DFT results

We ran GGA-PBEsol on MgCd4ZnTe6 in P3m1 and found that its θ$_D$ from the mean sound velocity is 167.1 K. When Al$_3$NP$_2$ in P6$_3$mc (at a pressure of 2.5 GPa) is calculated with HSE, the a is 3.579 Å, the c is 17.75 Å, the density ρ is 2.646 g/cm³, the mean distance to the closest neighbouring atom is 2.110 Å, the d$_{min}$(Al–first shell) is 1.873 Å and the d$_{max}$ from Al to its first coordination shell is 2.342 Å. When α-Bi$_2$SeO$_5$ in Aem2 is calculated with SevenNet-l3i5+D3(BJ) (machine-learned potential), the lowest zone-center optical phonon frequency (negative if imaginary) is -41.07 1/cm. We ran HSE on CoNbSi in P4/nmm and found that its density of states N(E) averaged over approximately E$_F$ ± 0.2 eV is 0.327 states/eV per atom, its G$_{VRH}$ is 139.7 GPa, its Young's modulus (Voigt–Reuss–Hill average) is 350.2 GPa, its elastic stiffness c11 is 391.8 GPa, its elastic stiffness c12 is 161.9 GPa and its elastic stiffness c13 is 146.2 GPa. When CaAg3Ga2 in P6/mmm is calculated with GGA-PBEsol, the heat of formation is -0.26 eV atom⁻¹. We ran HSE on Ca$_8$N$_2$Sb$_2$TeSe in Amm2 and found that its computed energy gap is 1.50 eV. We ran HSE on Al$_3$ZnFeMn in I4/mmm (remark: doubtful: it relaxed to a cell whose proportions differ from the given one's by over 8%) and found that its net magnetization is 0.99 μB per atom. We ran GGA-PBEsol on Li3TaSe4 in P-43m and found that its lowest zone-center optical phonon frequency (negative if imaginary) is 49.57 1/cm, its ⟨ε$_∞$⟩ is 3.463, its zero-frequency electronic refractive index (directional average) is 1.861 and its n$_e$ − n$_o$ is 0.000. We ran HSE on AgMoFr$_2$Cl$_6$ in Fm$\bar{3}$m (constrained to the Fr$_2$MoAgBr$_6$ lattice) and found that its computed energy gap is 2.34 eV. When La$_3$NOSe$_2$ in C2/m is calculated with DD-RSH-CAM, the computed energy gap is 2.99 eV. When ZnHgS2 in Pmn21 is calculated with HSE, the computed minimum direct band gap is 1.506 eV. When ReNiB2 in Amm2 is calculated with LDA, the density of states N(E) averaged over approximately E$_F$ ± 0.2 eV is 0.319 states/eV per atom and the average band velocity magnitude at E$_F$ is 3.813 10⁵ m/s. When TaCuGa2 in P4/mmm is calculated with GGA-PBEsol, the heat of formation is -0.21 eV atom⁻¹. We ran HSE on SrGa2Bi in P4/mmm (on the lattice of SrSn2Bi) and found that its computed energy gap is 0.00 eV. When WAlScO$_6$ in P$\bar{3}$1c is calculated with HISS, the computed minimum direct band gap is 5.187 eV. We ran LDA on GeSi$_3$ in Cm and found that its average volume per atom is 20.4 Å³/atom. We ran GGA-PBEsol on dhcp Pd (uniaxial [11$\bar{2}$0] strain of -0.8%) and found that its average volume per atom is 14.5 Å³/atom. In the lab, unstrained Pd (Fm-3m) shows a volume of 14.71 Å³/atom (diffraction). We ran rev-vdW-DF2 on TiZrTe$_4$ in C2/m (uniaxial [100] strain of +1.2%) and found that its density of states N(E) averaged over approximately E$_F$ ± 0.2 eV is 0.417 states/eV per atom. When Zr$_2$N in P$\bar{3}$m1 is calculated with HSEsol, the average volume per atom is 16.0 Å³/atom. We ran HSE on Rh$_3$La$_2$Ge in R$\bar{3}$m (-1.5% (0001) biaxial strain) and found that its density of states N(E) averaged over approximately E$_F$ ± 0.2 eV is 0.412 states/eV per atom, its ΔE vs. the undeformed cell is 5.290 meV per atom and its mean in-plane stress (negative in compression) is -3.000 GPa. When PtV$_5$ in P$\bar{1}$ is calculated with BLYP, the density of states N(E) averaged over approximately E$_F$ ± 0.4 eV is 0.929 states/eV per atom. We ran GGA-PBEsol on RbCu3OSe in P3m1 and found that its bulk elastic modulus is 20 GPa. We ran GGA-PBEsol on C3Ge3Si2 in Pmm2 and found that its computed energy gap is 0.00 eV. When Ta3OsRu2Fe3Zn3 in Imm2 is calculated with PET-OMat-S (machine-learned potential), the bulk elastic modulus is 202 GPa.